Simulation summary

[SCAN+rVV10] hexagonal NbPtSi (niobium platinum silicide) in P63mc, hexagonal, constrained to the HfPtSi lattice: calculated band gap = 0.00 eV
[mTASK] kesterite-type CZGeS, +3% (110) biaxial strain: calculated band gap = 1.49 eV [measured: unstrained Cu2ZnGeS4 (I-4): band gap 2.11 eV (10 K, optical transmission)]
[HISS] orthorhombic W-Mo-Rh compound W6MoRh in Cmmm, orthorhombic: calculated band gap = 0.00 eV
[GGA-PBEsol] rhombohedral RbFeF6 (rubidium iron fluoride) in R-3m, rhombohedral: calculated band gap = 1.66 eV
[GGA-PBEsol] tetragonal ScGeO in P4/nmm, tetragonal: calculated band gap = 0.00 eV
[DSH] monoclinic CdGe2ZnO4 in Pm, monoclinic: calculated band gap = 2.97 eV
[LDA] rhombohedral Mg2SiGeO6 in R3, rhombohedral: calculated band gap = 4.88 eV
[GGA-PBEsol] tetragonal CaPdTe (calcium palladium telluride) in I41md, tetragonal: calculated band gap = 0.00 eV
[MS-B86bl] Si3C in Pmn21: calculated band gap = 0.00 eV
[DD-RSH-CAM] 2H-WSe2 in P63/mmc, -1% uniaxial strain along [0001]: calculated band gap = 1.39 eV [measured: unstrained WSe2 (2H, P63/mmc): band gap 1.2 eV]
[HISS+SOC] Zr2S2SeTe in P3m1, on the lattice of Pt2S2SeTe: calculated band gap = 0.00 eV
[r2SCAN+SOC] CsSrF3 in R3c, on the lattice of CsBaF3: calculated band gap = 6.48 eV